Calculated properties

compound, space group, system, experimental value, functional, remark, atomic volume [Å³/atom]
LiBaGaP₂, I4̄m2, -, -, DFT (PBEsol), -, 20.6
ZrTaSiGe, Pmm2, P = 16 GPa, -, DFT (PBE), -, 15.9
ReSSe, P3̄m1, -, -, optB88-vdW, -, 19.5
CrWN₂, Pmm2, -, -, MACE-MPA-0 (machine-learned potential), -, 9.1
In₆TeSSe₄, Cm, -1.2% (001) biaxial strain, -, PBE+D3(BJ), -, 26.4
Pb₂FeV₂O₈, P2₁/m, -, -, PBE+U, -, 15.8
SiO₂, I4/mmm, -, SiO2 (P3221): volume 12.55 Å³/atom (diffraction), SevenNet-l3i5 (machine-learned potential), -, 17.8
Hg4MgSeTe4, I-4, -, -, r2SCAN meta-GGA, -, 33.9
ordered Sn₀.₅Si₀.₅O₂, P2₁/c, -, -, rigid-ion Morse (force field), -, 10.1
TlMnF₃, Pm3̄m, -, -, MACE-MPA-0 (machine-learned potential), not the ground state, 16.2
ordered W₀.₅Mo₀.₅Se₃, Amm2, -, -, rev-vdW-DF2, -, 24.5
CoNiSi₄, P4/mmm, +0.5% (001) biaxial strain, -, DFT-LDA, -, 12.5
luzonite-type Ga₀.₇₅In₀.₂₅N, -, -, -, DFT (PBEsol), -, 12.3
ScBi, Fm3̄m, P = 16 GPa, -, PET-OMat-S (machine-learned potential), -, 22.7
Ga₂B₂N₃As, P6̄m2, -, -, rev-vdW-DF2, -, 14.1
TaTi₅C₄Si₂, P3̄m1, -, -, DFT-LDA, -, 11.7